In the lab, unstrained GeO2 (P42/mnm) shows a volume of 9.26 Å³/atom (diffraction). r²SCAN predicts that β-cristobalite-type germanium oxide in #122 (under uniaxial strain of -1.2% in the [001] direction) has a mean atomic volume of 16.0 Å³/atom.
HISS predicts that cubic intermetallic ScAu$_{2}$Ga in #225 has a theoretical energy gap of 0.00 eV.
PET-OMat-S (machine-learned potential) gives VIrSi in F-43m a Hill-averaged shear modulus G$_{H}$ of 72.96 GPa, a Hill Young's modulus E$_{H}$ of 192.4 GPa, an elastic stiffness coefficient c$_{11}$ of 244.2 GPa, an elastic stiffness coefficient c$_{12}$ of 142.6 GPa, an elastic stiffness coefficient c$_{44}$ of 92.96 GPa and a Poisson's ratio ν$_{H}$ in the Hill approximation of 0.318.
r²SCAN gives tetragonal Ge1 K1 Mg1 O4 Rb1 in #82 a mean atomic volume of 16.2 Å³/atom.
GGA-PBEsol predicts that orthorhombic intermetallic Ru$_{2}$AgCu$_{3}$ in #38 (at 6 GPa) has a theoretical energy gap of 0.00 eV.
GGA-PBEsol predicts that Ag2ZnSiS3Se in Cm (remark: without LO-TO splitting) has a highest Γ-point phonon frequency of 491 cm^-1.
B1WC predicts that CdHgTe2 in P3m1 has a theoretical direct gap E$_{g}$,dir of 0.669 eV.
GGA-PBEsol predicts that hexagonal Sc$_{3}$AgZn$_{3}$Si$_{2}$ (scandium silver zinc silicide) in #189 has a theoretical energy gap of 0.00 eV.